Calculated properties

At the PBE0 level, A15 Cr₃Ir shows a ΔE_f of 0.11 eV per atom.

At the r2SCANh level, O7 P2 Si1 (Pa3̄) (remark: without LO-TO splitting) shows a highest phonon wavenumber at q = 0 (without LO–TO splitting) of 1381 cm^-1. In the lab, it shows a highest zone-centre phonon of 1234 cm⁻¹ (cubic, polycrystal, Ag mode, Raman spectroscopy).

According to revTPSS, AlB2-type YB2 (P6/mmm) has a mean atomic volume of 11.9 Å³/atom. In the lab, it shows a volume of 11.98 Å³/atom (diffraction).

At the HSE06 level, CsBi3Se5 (Pnma) shows a mean atomic volume of 33.4 Å³/atom. Experiment gives it a volume of 32.86 Å³/atom (293 K, diffraction).